DFT results

L12 FeNi3 (Pm-3m) | BLYP | C<sub>33</sub> 239 GPa | C<sub>44</sub> 99.8 GPa | C<sub>66</sub> 99.8 GPa; vs expt.: C44 123 GPa (rectangular parallelepiped resonance)
B<sub>2</sub>Fe<sub>2</sub>O<sub>5</sub> (P-1, no. 2) | r2SCAN+rVV10 | Fe spin moment 3.38 Bohr magnetons
bixbyite-type S<sub>3</sub>Tm<sub>2</sub>, geometry optimized with r2SCAN | G0W0@HSE06 (remark: 4f levels left out) | theoretical band gap 4.05 eV; vs expt.: S3Tm2 (cubic): band gap 2.43 eV
rhodium silicide Rh<sub>2</sub>Si (Pnma, no. 62) | GGA-PBE | net magnetic moment μ 0.00 μB/atom